Calculated properties

We ran LDA on Cu2ScGaO4 [P-3m1] and found that its Voigt–Reuss–Hill shear modulus is 53.78 GPa, its polycrystalline Young's modulus (Hill) is 145.7 GPa, its c11 is 233.2 GPa, its c12 is 86.73 GPa and its c13 is 120.7 GPa. We ran EAM (force field) on FePd2Ni3 [P4mm] and found that its Voigt–Reuss–Hill shear modulus is 50.48 GPa, its polycrystalline Young's modulus (Hill) is 136.3 GPa, its c11 is 220.6 GPa, its c12 is 91.52 GPa, its c13 is 140.9 GPa and its c33 is 178.8 GPa. When KLaSn2O6 [P4/mmm] is calculated with SevenNet-l3i5 (machine-learned potential), the Voigt–Reuss–Hill shear modulus is 81.37 GPa, the polycrystalline Young's modulus (Hill) is 206.0 GPa, the c11 is 268.2 GPa, the c12 is 76.54 GPa, the c13 is 87.81 GPa and the c33 is 279.9 GPa. We ran RPBE+D3 on InB3As4 [P-43m] (remark: doubtful) and found that its Voigt–Reuss–Hill shear modulus is 59.46 GPa, its polycrystalline Young's modulus (Hill) is 146.8 GPa, its c11 is 156.2 GPa, its c12 is 60.26 GPa, its c44 is 68.64 GPa and its Poisson's ratio (Voigt–Reuss–Hill average) is 0.235. We ran PET-OMat-S (machine-learned potential) on CeBrCl2 [Pm] and found that its Voigt–Reuss–Hill shear modulus is 14.54 GPa, its polycrystalline Young's modulus (Hill) is 37.18 GPa, its Poisson's ratio (Voigt–Reuss–Hill average) is 0.279, its polycrystalline longitudinal sound velocity is 3.335 km/s, its transverse acoustic velocity vT in polycrystalline form is 1.847 km/s and its Debye temperature ΘD from the average sound velocity is 200.9 K. When TiMoAl4 [Amm2] is calculated with PET-OMat-S (machine-learned potential), the Voigt–Reuss–Hill shear modulus is 58.56 GPa and the polycrystalline Young's modulus (Hill) is 150.8 GPa. We ran MACE-MPA-0+D3(BJ) (machine-learned potential) on Cd3Te3O10 [P2_1] and found that its Voigt–Reuss–Hill shear modulus is 22.55 GPa, its polycrystalline Young's modulus (Hill) is 60.01 GPa, its Poisson's ratio (Voigt–Reuss–Hill average) is 0.331, its polycrystalline longitudinal sound velocity is 3.803 km/s, its transverse acoustic velocity vT in polycrystalline form is 1.912 km/s and its Debye temperature ΘD from the average sound velocity is 259.9 K. When KBaPbNbO6 [F-43m] is calculated with MACE-MPA-0 (machine-learned potential), the Voigt–Reuss–Hill shear modulus is 72.97 GPa, the polycrystalline Young's modulus (Hill) is 183.5 GPa, the c11 is 240.4 GPa, the c12 is 69.19 GPa, the c44 is 65.57 GPa and the Poisson's ratio (Voigt–Reuss–Hill average) is 0.258. When InSc3O6 [Cm] is calculated with SevenNet-l3i5 (machine-learned potential), the Voigt–Reuss–Hill shear modulus is 46.80 GPa, the polycrystalline Young's modulus (Hill) is 126.6 GPa, the Poisson's ratio (Voigt–Reuss–Hill average) is 0.352, the polycrystalline longitudinal sound velocity is 6.747 km/s, the transverse acoustic velocity vT in polycrystalline form is 3.222 km/s and the Debye temperature ΘD from the average sound velocity is 462.0 K. When titanium orthosilicate [P2] is calculated with GGA-PBEsol, the Voigt–Reuss–Hill shear modulus is 18.87 GPa and the polycrystalline Young's modulus (Hill) is 38.43 GPa. We ran SevenNet-0+D3(BJ) (machine-learned potential) on LuScSi2O7 [C2] and found that its Voigt–Reuss–Hill shear modulus is 64.79 GPa, its polycrystalline Young's modulus (Hill) is 169.8 GPa, its Poisson's ratio (Voigt–Reuss–Hill average) is 0.311, its polycrystalline longitudinal sound velocity is 6.956 km/s, its transverse acoustic velocity vT in polycrystalline form is 3.646 km/s and its Debye temperature ΘD from the average sound velocity is 530.0 K. We ran AM05 on C15 NaPt2 and found that its Voigt–Reuss–Hill shear modulus is 77.93 GPa, its polycrystalline Young's modulus (Hill) is 197.2 GPa, its c11 is 219.2 GPa, its c12 is 100.6 GPa, its c44 is 93.57 GPa and its Poisson's ratio (Voigt–Reuss–Hill average) is 0.266. When Hg7S2Se5 [R3m] is calculated with MACE-MPA-0 (machine-learned potential), the Voigt–Reuss–Hill shear modulus is 13.29 GPa, the polycrystalline Young's modulus (Hill) is 36.01 GPa, the c11 is 63.87 GPa, the c12 is 31.41 GPa, the c13 is 26.92 GPa and the c33 is 72.21 GPa. When Ag [Fm-3m] is calculated with MACE-MPA-0 (machine-learned potential), the Voigt–Reuss–Hill shear modulus is 26.23 GPa, the polycrystalline Young's modulus (Hill) is 71.15 GPa, the c11 is 100.3 GPa, the c12 is 73.51 GPa and the c44 is 40.98 GPa. Experiment gives Ag (Fm-3m) a shear modulus of 28 GPa (single crystal), a Young's modulus of 78 GPa (approximate), a C11 of 124 GPa (fcc, 298 K), a C12 of 89.7 GPa (single crystal, 293 K, isothermal) and a C44 of 46 GPa (fcc, single crystal). When AlB2-type NbB2 [P6/mmm] is calculated with PET-OMat-S (machine-learned potential), the Voigt–Reuss–Hill shear modulus is 203.0 GPa, the polycrystalline Young's modulus (Hill) is 484.3 GPa, the c11 is 563.9 GPa, the c12 is 87.63 GPa, the c13 is 165.8 GPa and the c33 is 407.5 GPa. In the lab, it shows a Young's modulus of 630 GPa. We ran PET-OMAD-S (machine-learned potential) on CuAl3 [P-3m1] and found that its Voigt–Reuss–Hill shear modulus is 28.35 GPa, its polycrystalline Young's modulus (Hill) is 76.76 GPa, its c11 is 127.2 GPa, its c12 is 65.83 GPa, its c13 is 65.30 GPa and its c33 is 140.1 GPa. When WMo [Cmme] is calculated with EAM (force field), the Voigt–Reuss–Hill shear modulus is 140.8 GPa, the polycrystalline Young's modulus (Hill) is 363.7 GPa, the Poisson's ratio (Voigt–Reuss–Hill average) is 0.291, the polycrystalline longitudinal sound velocity is 5.698 km/s, the transverse acoustic velocity vT in polycrystalline form is 3.093 km/s and the Debye temperature ΘD from the average sound velocity is 409.6 K. When wurtzite cadmium(II) selenide is calculated with PBE+D3(BJ), the Voigt–Reuss–Hill shear modulus is 13.44 GPa, the polycrystalline Young's modulus (Hill) is 37.02 GPa, the c11 is 68.92 GPa, the c12 is 43.89 GPa and the c13 is 36.83 GPa. In the lab, it shows a shear modulus of 15.3 GPa, a Young's modulus of 42 GPa, a C11 of 74.1 GPa (hexagonal, single crystal, 298 K), a C12 of 45.16 GPa (hexagonal, single crystal, 298 K) and a C13 of 39.3 GPa (at room temperature, on a single crystal). We ran PET-OMAD-S (machine-learned potential) on W2MoS9 [Cmmm] and found that its Voigt–Reuss–Hill shear modulus is 34.83 GPa and its polycrystalline Young's modulus (Hill) is 90.31 GPa. We ran PET-OMAD-S (machine-learned potential) on Ti3VSi4 [Pm] and found that its Voigt–Reuss–Hill shear modulus is 99.62 GPa, its polycrystalline Young's modulus (Hill) is 245.4 GPa, its Poisson's ratio (Voigt–Reuss–Hill average) is 0.232, its polycrystalline longitudinal sound velocity is 7.935 km/s, its transverse acoustic velocity vT in polycrystalline form is 4.689 km/s and its Debye temperature ΘD from the average sound velocity is 640.8 K. We ran MACE-MPA-0 (machine-learned potential) on GeSi3C [R3m] and found that its Voigt–Reuss–Hill shear modulus is 39.90 GPa, its polycrystalline Young's modulus (Hill) is 104.7 GPa, its c11 is 135.1 GPa, its c12 is 58.01 GPa, its c13 is 64.52 GPa and its c33 is 210.9 GPa. When B1 indium mononitride (lattice parameters set to HfN values) is calculated with PET-OMat-S (machine-learned potential), the Voigt–Reuss–Hill shear modulus is 117.4 GPa, the polycrystalline Young's modulus (Hill) is 305.1 GPa, the c11 is 417.0 GPa, the c12 is 171.5 GPa, the c44 is 114.0 GPa and the Poisson's ratio (Voigt–Reuss–Hill average) is 0.299. We ran MACE-MPA-0 (machine-learned potential) on MoW3Si8 [C2/m] and found that its Voigt–Reuss–Hill shear modulus is 195.1 GPa and its polycrystalline Young's modulus (Hill) is 479.6 GPa. When InP [P63mc] (on the lattice of InAs) is calculated with MACE-MPA-0 (machine-learned potential), the Voigt–Reuss–Hill shear modulus is 25.57 GPa, the polycrystalline Young's modulus (Hill) is 62.99 GPa, the c11 is 73.32 GPa, the c12 is 25.69 GPa, the c13 is 16.99 GPa and the c33 is 86.13 GPa. In the lab, unstrained InP (F-43m) shows a shear modulus of 34.3 GPa (isotropic average of measured elastic constants). In the lab, unstrained InP (zincblende, F-43m) shows a Young's modulus of 92 GPa (single crystal, 300 K, any direction within (111) plane, derived from measured elastic constants, ultrasound velocity). When Sn2PbSeTe2 [P3m1] is calculated with GGA-PBE, the Voigt–Reuss–Hill shear modulus is 11.06 GPa, the polycrystalline Young's modulus (Hill) is 29.68 GPa, the c11 is 66.19 GPa, the c12 is 21.13 GPa and the c13 is 20.60 GPa. We ran SevenNet-0 (machine-learned potential) on WZ aluminium arsenide and found that its Voigt–Reuss–Hill shear modulus is 33.87 GPa, its polycrystalline Young's modulus (Hill) is 87.03 GPa, its c11 is 114.7 GPa, its c12 is 48.85 GPa, its c13 is 38.47 GPa and its c33 is 125.6 GPa. As measured, AlAs (F-43m) has a shear modulus of 44 GPa and a Young's modulus of 116 GPa. We ran GGA-PBEsol on zinc-blende CdS [F-43m] and found that its Voigt–Reuss–Hill shear modulus is 17.83 GPa, its polycrystalline Young's modulus (Hill) is 48.83 GPa, its c11 is 75.33 GPa, its c12 is 55.69 GPa and its c44 is 26.57 GPa. When CdS (P63mc) is measured, the Young's modulus is 42 GPa. When CdS (hexagonal, P63mc) is measured, the shear modulus is 15 GPa (293 K, polycrystal average from single-crystal data). When ErYZnCd [F-43m] is calculated with PET-OMat-S (machine-learned potential), the Voigt–Reuss–Hill shear modulus is 27.57 GPa, the polycrystalline Young's modulus (Hill) is 71.02 GPa, the c11 is 80.05 GPa, the c12 is 43.67 GPa, the c44 is 36.44 GPa and the Poisson's ratio (Voigt–Reuss–Hill average) is 0.288. We ran PET-OMat-S (machine-learned potential) on Ni4Al3In [Im-3m] and found that its Voigt–Reuss–Hill shear modulus is 60.86 GPa, its polycrystalline Young's modulus (Hill) is 160.6 GPa, its c11 is 184.5 GPa, its c12 is 129.8 GPa, its c44 is 103.0 GPa and its Poisson's ratio (Voigt–Reuss–Hill average) is 0.319. When V4WCN4 [P3m1] is calculated with PET-OMat-S (machine-learned potential), the Voigt–Reuss–Hill shear modulus is 219.4 GPa, the polycrystalline Young's modulus (Hill) is 540.3 GPa, the c11 is 627.6 GPa, the c12 is 169.2 GPa, the c13 is 163.0 GPa and the c33 is 783.6 GPa. We ran SevenNet-l3i5 (machine-learned potential) on SnGeSi2O8 [Pm] and found that its Voigt–Reuss–Hill shear modulus is 138.3 GPa, its polycrystalline Young's modulus (Hill) is 346.6 GPa, its Poisson's ratio (Voigt–Reuss–Hill average) is 0.253, its polycrystalline longitudinal sound velocity is 8.738 km/s, its transverse acoustic velocity vT in polycrystalline form is 5.024 km/s and its Debye temperature ΘD from the average sound velocity is 784.9 K. We ran GFN1-xTB (tight binding) on hexagonal gallium monophosphide and found that its Voigt–Reuss–Hill shear modulus is 39.14 GPa, its polycrystalline Young's modulus (Hill) is 98.77 GPa, its c11 is 125.9 GPa, its c12 is 46.27 GPa, its c13 is 32.76 GPa and its c33 is 146.5 GPa. As measured, GaP (F-43m) has a shear modulus of 56.5 GPa and a Young's modulus of 139 GPa (polycrystal, 298 K).